orthorhombic indium tin oxide (In2SnO5) [Pnma]; DFT (PBEsol); harmonic average of the effective mass of holes over crystal directions: 1.516 m_0
Sn4SSe2Te [Pm]; rev-vdW-DF2; harmonic average of the effective mass of holes over crystal directions: 0.497 m_0
monoclinic zirconium platinum sulfide (ZrPtS4) [P2/m]; r2SCAN+D3(BJ); harmonic average of the effective mass of holes over crystal directions: 0.639 m_0
orthorhombic Al1 B1 N2 [Pmm2]; r2SCAN+D3(BJ) (remark: doubtful); harmonic average of the effective mass of holes over crystal directions: 1.098 m_0
tetragonal ordered Cs0.5Rb0.5H [P4/mmm]; DFT (r2SCAN); harmonic average of the effective mass of holes over crystal directions: 0.521 m_0; VRH shear modulus G: 10.26 GPa; Hill-averaged Young's modulus: 24.96 GPa; C11: 48.05 GPa; C12: -2.18 GPa
PbGe3S2Se2 [Imm2]; DFT (LDA); harmonic average of the effective mass of holes over crystal directions: 0.160 m_0
tetragonal strontium magnesium lead oxide (Sr2MgPb2O7) [P-42_1m]; DFT (r2SCAN) (remark: doubtful); harmonic average of the effective mass of holes over crystal directions: 1.330 m_0
In3AlN4 [Pm], +2% uniaxial strain along [100], other dimensions held; DFT (PBEsol) (remark: doubtful: the gap is so narrow that the bands may be inverted); harmonic average of the effective mass of holes over crystal directions: 0.114 m_0
Ga4 S2 Se1 Te1, 2D sheet; BLYP; harmonic average of the effective mass of holes over crystal directions: 0.251 m_0
orthorhombic yttrium scandium indium nitride (YSc2InN4) [Pmm2], under biaxial strain of -2% in the (001) plane; DFT (r2SCAN); harmonic average of the effective mass of holes over crystal directions: 0.476 m_0; strain energy E_s: 14.03 meV/atom; direction-averaged in-plane stress σ_ip (positive for tension): -8.839 GPa
trigonal C2 Si1 Ti1 [P3m1], under biaxial strain of +0.75% in the (0001) plane; RPBE; harmonic average of the effective mass of holes over crystal directions: 0.325 m_0
Mg3VN3 [Cmcm]; WC (remark: doubtful); harmonic average of the effective mass of holes over crystal directions: 0.232 m_0
tetragonal scandium tantalum bismuth oxide (Sc2TaBiO8) [I-4]; vdW-DF2; harmonic average of the effective mass of holes over crystal directions: 1.914 m_0
ScGdO3 [P3m1]; DFT (PBEsol); harmonic average of the effective mass of holes over crystal directions: 0.975 m_0; highest spin magnetic moment among all atomic sites: 6.766 μ_B
orthorhombic N2 O1 Si2 [Cmc2_1], ε_[100] = +1%, uniaxial; DFT (LDA); harmonic average of the effective mass of holes over crystal directions: 1.997 m_0
trigonal C5 Pb1 Si4 [P3m1]; DFT (PBEsol); harmonic average of the effective mass of holes over crystal directions: 0.612 m_0
rhombohedral ordered Mg0.8Cd0.2Se [R3m]; DFT (PBE); harmonic average of the effective mass of holes over crystal directions: 0.477 m_0
tetragonal lead aluminum titanium oxide (PbAl2TiO6) [P4/mmm]; DFT (r2SCAN); harmonic average of the effective mass of holes over crystal directions: 0.410 m_0
NaLaZr2O6 [Pmma], +3.6% biaxial strain in the (010) plane; DFT (r2SCAN) (remark: doubtful); harmonic average of the effective mass of holes over crystal directions: 4.618 m_0
monoclinic B6 N1 P5 [Cm], [100], [010] shear strain component = +4.5%; DFT (r2SCAN); harmonic average of the effective mass of holes over crystal directions: 0.303 m_0; strain energy E_s: 13.10 meV/atom; shear stress: 8.790 GPa
tetragonal CaTiO3 perovskite, ε_[110] = -1%, uniaxial; DFT (PBEsol) (remark: doubtful); harmonic average of the effective mass of holes over crystal directions: 1.938 m_0
orthorhombic Be1 Br1 Cl1 [Ima2], ε_[001] = -2%, uniaxial; PBE+D3(BJ) (remark: doubtful); harmonic average of the effective mass of holes over crystal directions: 3.295 m_0
trigonal Ge1 O8 Si2 Zr1 [P3], pressurized to 2 GPa; DFT (r2SCAN) (remark: doubtful); harmonic average of the effective mass of holes over crystal directions: 2.728 m_0
orthorhombic Au3 S2 Ta1 Te2 [Cmm2], under biaxial strain of -0.8% in the (010) plane; DFT (r2SCAN); harmonic average of the effective mass of holes over crystal directions: 0.357 m_0; strain energy E_s: 0.839 meV/atom; direction-averaged in-plane stress σ_ip (positive for tension): -0.605 GPa
orthorhombic Cd1 Cs1 F2 I1 [Pmmm]; DFT (PBE); harmonic average of the effective mass of holes over crystal directions: 0.728 m_0
tetragonal barium hafnium sulfide (BaHfS3) [I4/mcm]; DFT (r2SCAN) (remark: doubtful); harmonic average of the effective mass of holes over crystal directions: 1.275 m_0
BaSrOSe [P4/mmm]; DFT (LDA) (remark: doubtful); harmonic average of the effective mass of holes over crystal directions: 1.080 m_0
Nb2O5 [P2/m]; DFT (PBE) (remark: doubtful); harmonic average of the effective mass of holes over crystal directions: 1.988 m_0
2H-WS2; DFT (LDA); harmonic average of the effective mass of holes over crystal directions: 0.683 m_0; vs lab value: WS2 (single-layer 2H, P63/mmc): hole mass = 0.45 m_e (monolayer, doped, 85 K, ARPES)
tetragonal Al2 Ga4 P3 Sb3 [P-4m2], ε_[110] = -1.2%, uniaxial; PW91 (remark: doubtful: the gap is so narrow that the bands may be inverted); harmonic average of the effective mass of holes over crystal directions: 0.091 m_0
monoclinic tin chloride (SnCl4) [P2/c], under biaxial strain of +0.8% in the (001) plane; r2SCAN+D3(BJ) (remark: doubtful); harmonic average of the effective mass of holes over crystal directions: 1.998 m_0
monoclinic Ge1 O8 Pb1 Si1 Zr1 [P2]; mBJ (remark: doubtful); harmonic average of the effective mass of holes over crystal directions: 1.846 m_0